First-principles data

chalcopyrite AlAgS2 / AM05 / calculated smallest direct gap: 2.182 eV [experimental value: band gap = 3.13 eV (single crystal, room-temperature gap)]
BaCa2P2 [P-3m1] / rev-vdW-DF2 / calculated smallest direct gap: 1.467 eV
Na2MgSnSe4 [I-4], at 1 GPa / DD-r²SCANH / calculated smallest direct gap: 3.537 eV
NaRhTe2 [R-3m] / DFT-HSE06 / calculated smallest direct gap: 1.314 eV